Calculated properties

monoclinic sodium yttrium silver selenide NaY2AgSe4 [No. 10], -2% [010] uniaxial strain by SevenNet-l3i5 (machine-learned potential) => volume 25.1 Å3/atom
trigonal strontium iridium phosphide SrIr2P2 [No. 154] by PBEsol+U => volume 18.3 Å3/atom
orthorhombic Nb-V-Rh compound Nb2VRh [No. 40] by SevenNet-0 (machine-learned potential) => volume 16.3 Å3/atom
tetragonal MgSeO4 [No. 82], (001) in-plane biaxial strain of -0.75% by DFT-PBEsol => volume 18.6 Å3/atom
AlIn2GaO4F4 [Cm] by HISS+SOC => volume 13.2 Å3/atom
orthorhombic titanium gallium silicide TiGaSi [No. 63], at a pressure of 6 GPa by HISS => volume 14.0 Å3/atom
Rb2CaMgF6 [Fm-3m], at 1.5 GPa by DFT (LDA) => volume 14.1 Å3/atom
monoclinic CdGe2ZnO4 [No. 6] by MACE-MPA-0 (machine-learned potential) => volume 15.8 Å3/atom
rutile WO2 by DFT-PBEsol => volume 10.9 Å3/atom; vs experiment: WO2 (P21/c): volume 11.09 Å³/atom (diffraction)
alpha-BaZrP2O8 [C2/m] by CHGNet 0.3.0+D3(BJ) (machine-learned potential) => volume 15.2 Å3/atom
trigonal magnesium mercury zinc sulfide Mg2HgZnS4 [No. 156], at a pressure of 4 GPa by WC => volume 21.2 Å3/atom
tetragonal Ni6SiGa [No. 123] by TM => volume 10.7 Å3/atom
monoclinic radium sulfide RaS2 [No. 15], (001) in-plane biaxial strain of -0.8% by DFT-HSE06 => volume 31.7 Å3/atom
trigonal indium tin antimonide InSnSb [No. 156], -1.5% [0001] uniaxial strain by rev-vdW-DF2 => volume 29.8 Å3/atom
Ag4Sc [I4/m] by DFT-PBEsol => volume 17.2 Å3/atom; vs experiment: volume 17.58 Å³/atom (diffraction)
monoclinic Mg3ZnSeTe3 [No. 8] by MACE-MPA-0 (machine-learned potential) => volume 31.4 Å3/atom
VTiSiC3 [P3m1] by DFT-HSE06 => volume 11.4 Å3/atom
tetragonal cadmium zinc oxide CdZn3O4 [No. 115] by DFT-r2SCAN => volume 12.8 Å3/atom
orthorhombic GaAlB2As4 [No. 38] by MS2 => volume 18.0 Å3/atom
tetragonal Cs2Ca2SbAs [No. 99] by DFT-PBEsol => volume 38.7 Å3/atom
rhombohedral lithium aluminum niobium oxide LiAl2NbO6 [No. 146] by SevenNet-0+D3(BJ) (machine-learned potential) => volume 9.5 Å3/atom
monoclinic sodium telluride Na2Te5 [No. 12] by DFT-r2SCAN => volume 34.3 Å3/atom
ScCuSi [P63/mmc] by rSCAN => volume 15.9 Å3/atom
tetragonal scandium indium nitride ScInN2 [No. 115] by WC => volume 14.8 Å3/atom
trigonal Y-Ir-Ag compound Y3IrAg2 [No. 164] by PET-OMAD-S (machine-learned potential) => volume 21.4 Å3/atom
tetragonal barium strontium telluride BaSrTe2 [No. 123], -2% [001] uniaxial strain by DFT-r2SCAN => volume 40.5 Å3/atom
trigonal Pb2CdS2Se [No. 156] by HSE12 => volume 25.2 Å3/atom
stannite-type Cu2CdSnTe4 by r2SCAN+rVV10 => volume 29.7 Å3/atom
monoclinic Zn4AsPN6 [No. 8] by DFT-r2SCAN => volume 11.0 Å3/atom
monoclinic SbP5 [No. 8] by r2SCAN+D3(BJ) => volume 21.5 Å3/atom
tetragonal CuAlSiSe4 [No. 82] by r2SCAN+D3(BJ)+SOC => volume 22.2 Å3/atom
tetragonal XeF2 [No. 139], at a pressure of 2 GPa by DFT (LDA) => volume 17.1 Å3/atom